DFT results

At the DFT (PBEsol) level, Sb₂O₂Se (Immm) (at p = 1.5 GPa) shows a volume of 20 Å³ per atom.

According to MACE-MPA-0 (machine-learned potential), SrH₄O₂Br₂ (C2/m) (remark: doubtful: it relaxed to a cell whose proportions differ from the given one's by over 8%) has a volume of 21 Å³ per atom.

At the MACE-MPA-0 (machine-learned potential) level, Ca2Fe2Ge2N (C2/m) shows a volume of 17 Å³ per atom.

At the HSE06+D3(BJ) level, C₂₂H₁₂Se₄ (P-1) shows a volume of 11 Å³ per atom.

At the DFT (PBEsol) level, Ba₃ScFe₂O₉ (P-3m1) shows a volume of 12 Å³ per atom.

At the PET-OMat-S (machine-learned potential) level, Ru₃AgCo₃ (R3m) shows a volume of 13 Å³ per atom.

At the r2SCAN meta-GGA level, Y₄Cu₄Se₃STe₄ (Pm) shows a volume of 26 Å³ per atom.

At the rev-vdW-DF2 level, Sn₂WMoS₈ (P3m1) shows a volume of 20 Å³ per atom.

At the PET-OMat-S (machine-learned potential) level, Ti₆Co₅Ir (Immm) (uniaxial strain ∥ [010]: +2%) shows a volume of 14 Å³ per atom.

According to rigid-ion Morse (force field), Ba₂Al₂O₅ (P4/mmm) has a volume of 13 Å³ per atom.

At the SevenNet-0 (machine-learned potential) level, GdSiO (C2/m) shows a volume of 18 Å³ per atom.

At the DFT (PBEsol) level, IrRhZnGa (F-43m) shows a volume of 13 Å³ per atom.

According to HSE12s, Ta₂W₃Mo₂ (R-3m) has a volume of 16 Å³ per atom.

At the HSE06 hybrid DFT level, GaBN₂ (P-4m2) shows a volume of 8 Å³ per atom.

According to PET-OMAD-S (machine-learned potential), Bi₂S₃ (P31c) (biaxial ε∥ = -1.6%, (0001) plane) has a volume of 24 Å³ per atom. Experiment gives unstrained Bi2S3 (Pnma) a volume of 25.11 Å³/atom (diffraction).

At the r2SCAN meta-GGA level, SrCaPd₂CuGe₃ (P1) shows a volume of 20 Å³ per atom.

According to r2SCAN meta-GGA, HfTaNbWC₄ (Cm) (uniaxial strain ∥ [001]: -1.5%) has a volume of 11 Å³ per atom.

At the r2SCAN meta-GGA level, Ba₃Co (Cmmm) shows a volume of 47 Å³ per atom.

According to PET-OMAD-S (machine-learned potential), Hf4TeSe3 (C2) (-0.8% biaxial strain in the (010) plane) has a volume of 20 Å³ per atom.

According to DFT (PBEsol), Hf4C2AsS (P-6m2) (+1% uniaxial strain along [0001]) has a volume of 15 Å³ per atom.

At the HSE06 hybrid DFT level, BaAl2Ga2O7 (P63/m) (at 4.5 GPa) shows a volume of 12 Å³ per atom.

At the r2SCAN meta-GGA level, La₂CuAu₃Pb₄ (P-4m2) shows a volume of 26 Å³ per atom.

At the r2SCAN meta-GGA level, Pd₂Pt₆Zr (Imm2) shows a volume of 16 Å³ per atom.

At the PET-OMat-S (machine-learned potential) level, TiNb2Si2 (P4/mbm) (-1.5% biaxial strain in the (001) plane) shows a volume of 15 Å³ per atom.